Calculated properties

With HSE06, we obtain for Cd₄Be₃S₆Se (No. 160) a calculated direct band gap of 2.470 eV. With r2SCAN, we obtain for Ba₅Hf₄Se₁₃ (No. 139) (with the lattice vectors of Ba₅Hf₄S₁₃) (remark: doubtful: the gap is so narrow that the bands may be crossed or inverted) a calculated direct band gap of 0.451 eV. With WC, we obtain for cinnabar-type cadmium(II) telluride (remark: doubtful: the gap is so narrow that the bands may be crossed or inverted) a calculated direct band gap of 0.149 eV. Measurements on CdTe (cubic, F-43m) find a band gap of 1.45 eV. With LDA, we obtain for Hg₂Mg₃S₄Se (No. 119) a calculated direct band gap of 1.380 eV. With HSE06+D3, we obtain for SbSeI (antimony selenide iodide) (No. 186) a calculated direct band gap of 1.782 eV, a VRH shear modulus G of 9.40 GPa, an E_VRH of 24.10 GPa, a C11 of 54.46 GPa, a C12 of 21.41 GPa and a C13 of 6.29 GPa. Calculations on LaCuOSe (lanthanum copper oxyselenide) (No. 129) with evGW@r2SCAN yield a calculated direct band gap of 2.999 eV. Experiment gives LaCuOSe (P4/nmm) a band gap of 2.8 eV (powder, diffuse reflectance absorption edge). Calculations on InN (F-43m) with HSEsol yield a calculated direct band gap of 0.549 eV. In experiments on it, the band gap is 0.61 eV (zincblende, direct). Calculations on NbVO₅ (No. 129) (ε_[001] = -1%, uniaxial) with GW (G₀W₀@r2SCAN) yield a calculated direct band gap of 3.194 eV. With HSE06, we obtain for CaH₂S₂ (No. 164) (with the lattice vectors of SrH₂S₂) a calculated direct band gap of 4.699 eV. Calculations on Cu₂In₂S₃Te (No. 5) (at a pressure of 1 GPa) with HSE06 yield a calculated direct band gap of 1.222 eV. Calculations on Ga₃AlPAs₃ (No. 25) (ε_[100] = +3%, uniaxial) with PBEsol yield a calculated direct band gap of 0.846 eV. With HSEsol, we obtain for CsVBr₆ (No. 216) a calculated direct band gap of 1.437 eV and a median energy of optical excitations of 3.792 eV. With HSE06+D3, we obtain for SnCl3Br (Pmn21) (at 0.5 GPa) a calculated direct band gap of 4.476 eV and a hole effective mass m_h* harmonically averaged over directions of 2.104 m₀. Calculations on Hg₃Zn₂S₅ (No. 160) with r2SCAN yield a calculated direct band gap of 0.353 eV. Calculations on ScWN₃ (No. 161) with DD-RSH-CAM yield a calculated direct band gap of 2.351 eV. With GW (G₀W₀@HSE06), we obtain for InGaB₂As₄ (No. 1) (+0.75% isotropic strain within the (001) plane) a calculated direct band gap of 0.761 eV. Calculations on Ti3Pt4Bi4 (I-42m) (+1% biaxial strain in the (100) plane) with HSE06 yield a calculated direct band gap of 1.499 eV, a strain energy E_s of 1.806 meV atom⁻¹ and a direction-averaged in-plane stress σ_ip (positive for tension) of 1.369 GPa. Calculations on a sheet of ZnCl₂ (zinc dichloride) (biaxial strain ε_∥ = +0.75%) with HSEsol yield a calculated direct band gap of 6.173 eV. With SCAN, we obtain for B1 gallium(III) nitride a calculated direct band gap of 3.138 eV. Measurements on GaN (wurtzite, P63mc) find a band gap of 3.44 eV (300 K). With LAK, we obtain for AgZnVO₄ (No. 82) a calculated direct band gap of 2.921 eV. With MGGAC, we obtain for Cs₂MgZnAg₂S₄ (No. 21) a calculated direct band gap of 2.963 eV. With GW (G₀W₀@PBEsol), we obtain for C₂Cl₄N₃P (No. 63) (at a pressure of 0.5 GPa) a calculated direct band gap of 5.973 eV. With SCAN0, we obtain for β-GaSe (P63/mmc) (-2% uniaxial strain along [11-20]) a calculated direct band gap of 2.991 eV. In experiments on unstrained GaSe (P63/mmc), the smallest direct gap is 1.97 eV (powder, diffuse reflectance). With HSE06+D3(BJ), we obtain for C17H15NO4 (P1) a calculated direct band gap of 3.558 eV and a hole effective mass m_h* harmonically averaged over directions of 3.668 m₀.